Computed values

Compound & Symmetry & Case & Theory & Remark & Result & experiment \\
\hline
NbKO$_3$ & Amm2, #38 & uniaxial [100] strain of -2% & DFT (PBE) & - & mean atomic volume 13.4 A^3/atom & unstrained NbKO3 (Amm2): volume = 12.94 Å³/atom (diffraction) \\
SnSi$_2$Ge$_3$ & I$\bar{4}$m2, #119 & (001)-plane biaxial strain: +1% & DFT-LDA & - & mean atomic volume 22.9 A^3/atom & - \\
r-BN & R3m & - & GFN1-xTB (tight binding) & - & C$_{33}$ 10.38 GPa; C$_{44}$ 0.44 GPa & - \\
CuGeO$_2$ & P4/nmm, #129 & - & rev-vdW-DF2 & - & mean atomic volume 13.4 A^3/atom & - \\
Hf2GeSn & R3m & - & DFT (PBE) & - & C$_{13}$ 76.61 GPa; C$_{33}$ 169.5 GPa; C$_{44}$ 69.64 GPa; Poisson's ratio ν$_H$ in the Hill approximation 0.302; polycrystalline longitudinal sound velocity 3.783 km s⁻¹; shear sound speed (polycrystalline) 2.013 km s⁻¹ & - \\
ZnGaInO$_4$ & R3m, #160 & (0001)-plane biaxial strain: +2.4% & DFT (PBEsol) & - & a 3.397 Å; c-axis length 25.20 Å; calculated density 6.210 g/cm3; avg. NN distance r$_{NN}$ 1.990 Å; shortest O nearest-neighbour distance 1.928 Å; distance from O to its farthest first-shell neighbor 2.220 Å & ZnGaInO4 (amorphous): density = 5.9 g/cm³ (film, X-ray reflectivity) \\
NiCoB2 & Pmn21 & - & SevenNet-l3i5 (machine-learned potential) & without LO-TO splitting & highest-frequency Γ mode without LO–TO splitting 687 1/cm & - \\
AlGaScN$_3$ & I4mm, #107 & (001)-plane biaxial strain: -1% & DFT (PBEsol) & - & calculated direct band gap 0.688 eV & - \\
GaAl2PAs2 & P3m1 & +1.5% uniaxial strain along [0001] & HSE06@PBE & - & calculated direct band gap 1.952 eV & - \\
Cs2PtC2 & P-3m1 & - & DFT (r2SCAN) & - & CBM effective mass 0.33 m_e & - \\
Ga$_2$Cd$_3$Pt$_3$ & Pmm2, #25 & - & DFT (PBEsol) & - & a 4.315 Å; length of lattice vector b 5.783 Å; c-axis length 5.356 Å; calculated density 13.19 g/cm3; avg. NN distance r$_{NN}$ 2.731 Å; shortest Cd nearest-neighbour distance 2.726 Å & - \\
ordered Mo$_{0.25}$W$_{0.75}$S$_2$ & Imm2, #44 & (010)-plane biaxial strain: -1% & GFN1-xTB (tight binding) & doubtful & CBM effective mass 1.40 m_e & - \\
ZnCd$_2$SSe$_2$ & Cm, #8 & +2% biaxial strain in (100), no Poisson relaxation & DFT (PBEsol) & - & E$_{strain}$ 7.386 meV atom⁻¹; mean in-plane stress (negative in compression) 2.399 GPa & - \\
Li2Zn2NP & R3m & - & SevenNet-0 (machine-learned potential) & - & lowest Γ-point phonon frequency excluding acoustic modes (imaginary reported as negative) 104.9 1/cm & - \\
tetragonal SnK$_2$Cl$_6$ & - & uniaxial [001] strain of -1.5% & DFT (r2SCAN) & - & calculated direct band gap 3.198 eV & - \\
TiTaC$_2$ & P4/mmm, #123 & uniaxial ε_[100] = +2.4%, ε$_⊥$ = 0 & DFT (PBEsol) & - & DOS within ~0.2 eV of E$_F$ 0.303 states/eV per atom; mean carrier speed at the Fermi energy 6.874 10⁵ m/s; E$_{strain}$ 10.18 meV atom⁻¹; σ$_{uniaxial}$ (tensile > 0) 13.06 GPa & - \\